DFT results

According to PBEsol+D3, the (110) surface of rocksalt magnesium selenide (Fm-3m, #225) (slab thickness = 7.8 Å) has an E_vac − E_VBM of 5.0 eV.
According to r²SCAN, the (11-20) surface of trigonal ScCuTe2 (P3m1, #156) (slab thickness = 6.4 Å) has an E_vac − E_VBM of 5.0 eV.
At the PBE+D3(BJ) level, a two-dimensional crystal of 1T-platinum diselenide (2 monolayers) shows an E_vac − E_VBM of 4.8 eV.
At the LDA level, the (11-20) surface of rhombohedral Al3BAs4 (R3m, #160) (slab thickness = 9.6 Å) shows an E_vac − E_VBM of 5.2 eV.
At the PBE level, a two-dimensional crystal of ZrPtSe4 shows an E_vac − E_VBM of 5.0 eV.
According to LDA, a two-dimensional crystal of monoclinic HfTiS6 (Pm, #6) (2 monolayers) (remark: doubtful) has an E_vac − E_VBM of 6.0 eV.
According to LDA, a film, in (110) orientation, of CdO (cadmium oxide) (roughly 14 Å in thickness, outermost Cd sites occupied by Mg) has an E_vac − E_VBM of 5.4 eV.
In experiments on CuInS2 (I-42d), the ionisation energy is 5.05 eV. At the r²SCAN level, the (110) surface of roquesite (copper indium sulfide) (slab thickness = 5.8 Å) shows an E_vac − E_VBM of 5.3 eV.
When AgCl (Fm-3m) is measured, the ionisation energy is 6 eV (photoemission threshold). According to HSE06@PBE, the (10-10) surface of AgCl (P63mc) (14.6 Å film) has an E_vac − E_VBM of 7.5 eV.
As measured, SiO2 (amorphous) has an ionisation energy of 9.4 eV. At the LAK level, the (0001) surface of α-quartz SiO2 (P3221) (9.2 Å film) shows an E_vac − E_VBM of 8.8 eV.
At the HSE06@PBE level, a two-dimensional crystal of monoclinic Sn3S4Se2 (C2/m, #12) (number of layers: 1) shows an E_vac − E_VBM of 6.6 eV.
At the PBE0@PBE level, a two-dimensional crystal of MoSe2 (molybdenum diselenide) shows an E_vac − E_VBM of 5.8 eV.
At the LDA level, the (010) surface of monoclinic Al2Se3 (aluminum selenide) (Cc, #9) (slab thickness = 6.7 Å) shows an E_vac − E_VBM of 6.1 eV.
According to r²SCAN, the (11-20) surface of trigonal CdZn2S2Se (P3m1, #156) (slab thickness = 3.9 Å) has an E_vac − E_VBM of 6.3 eV.
At the PBE0@PBE level, the (11-20) surface of CdZnSSe (P3m1) (6.1 Å film) shows an E_vac − E_VBM of 7.0 eV.
According to PBE, the (010) surface of monoclinic HfSnO4 (P21/m, #11) (slab thickness = 5.2 Å) has an E_vac − E_VBM of 6.1 eV.
According to PBEsol, the (001) surface of monoclinic Hg2P3Cl (C2/c, #15) (slab thickness = 11.2 Å) has an E_vac − E_VBM of 5.2 eV.
At the PBEsol level, the (100) surface of In3AsSb2 (I-4m2) (9.1 Å film) shows an E_vac − E_VBM of 4.6 eV.
At the LDA level, a sheet of 2H-WSSe (P63mc) (1 layer) (remark: doubtful) shows an E_vac − E_VBM of 5.3 eV.
At the HSE06 level, the (11-20) surface of trigonal Sn2GeSTe2 (P3m1, #156) (slab thickness = 8.4 Å) shows an E_vac − E_VBM of 4.9 eV.
At the PBE+D3(BJ) level, a sheet of 1T-HfS2 (P-3m1) (1 layer) shows an E_vac − E_VBM of 6.3 eV.
At the LDA level, a two-dimensional crystal of orthorhombic CdSn3O4 (Amm2, #38) (2 monolayers) (remark: doubtful) shows an E_vac − E_VBM of 5.2 eV.
Experimentally, CeO2 (Fm-3m) has an ionisation energy of 7.55 eV (film, (111) face, photoelectron spectroscopy). According to HSE06, the (111) surface of ceria (CeO2) (Fm-3m) (6.2 Å film) has an E_vac − E_VBM of 7.1 eV.
Experiment gives In2O3 (Ia-3) an ionisation energy of 8.15 eV. At the PBE0@PBE level, the (0001) surface of corundum-type indium(III) oxide (slab thickness = 7.4 Å) shows an E_vac − E_VBM of 8.2 eV.
At the PBEsol level, the (110) surface of cubic KNaSe (F-43m, #216) (slab thickness = 5.2 Å) shows an E_vac − E_VBM of 3.7 eV.
According to r²SCAN, the (10-10) surface of rhombohedral CrF3 (chromium(III) fluoride) (R-3c, #167) (slab thickness = 5.7 Å) has an E_vac − E_VBM of 7.0 eV.
At the PBE+D3(BJ) level, the (010) surface of monoclinic Al2GeSiO7 (Cm, #8) (slab thickness = 3.9 Å) shows an E_vac − E_VBM of 5.7 eV.
According to HSE06@PBE, the (11-20) surface of trigonal InGaP2 (P3m1, #156) (slab thickness = 6.1 Å) has an E_vac − E_VBM of 5.9 eV.
At the LDA level, a film, in (110) orientation, of GaP (gallium phosphide) (~8 Å thick) shows an E_vac − E_VBM of 5.6 eV.
According to HSE06@PBE, the (001) surface of monoclinic zirconium dioxide (slab thickness = 8.0 Å) has an E_vac − E_VBM of 8.4 eV.
Experimentally, the (111) surface of Cu2O (Pn-3m) has an ionisation energy of 5.78 eV ((111) face, 90 K, 6 eV laser photoemission). At the PBEsol level, the (111) surface of cubic Cu2O (copper(I) oxide) (Pn-3m, #224) (slab thickness = 7.3 Å) shows an E_vac − E_VBM of 4.9 eV.
At the PBEsol level, the (010) surface of monoclinic Li2HfO3 (lithium hafnate) (C2/c, #15) (slab thickness = 4.5 Å) shows an E_vac − E_VBM of 4.8 eV.